Computed values

When ZnTe (zinc telluride) (space group F-43m) (under 1 GPa pressure) is calculated with GLLB-SC, the calculated VBM–CBM gap is 2.2 eV. As measured, ZnTe (zinc blende, F-43m) at ambient pressure has a band gap of 2.25 eV.
When zinc-blende gallium antimonide (ε_biax = +1.5% in the (110) plane) is calculated with DFT-PBEsol, the calculated VBM–CBM gap is 0.0 eV. When unstrained GaSb (sphalerite, F-43m) is measured, the band gap is 0.72 eV (at Γ).
When SrCl2 (space group Pnnm) is calculated with HSE06@PBE, the calculated VBM–CBM gap is 6.7 eV. Experimentally, SrCl2 (Fm-3m) has a band gap of 7.5 eV.
We ran GW (G0W0@PBEsol) on ScAgO2 (space group P6_3/mmc) and found that its calculated VBM–CBM gap is 3.5 eV. In experiments on ScAgO2 (R-3m), the optical gap is 3.8 eV (powder, diffuse reflectance).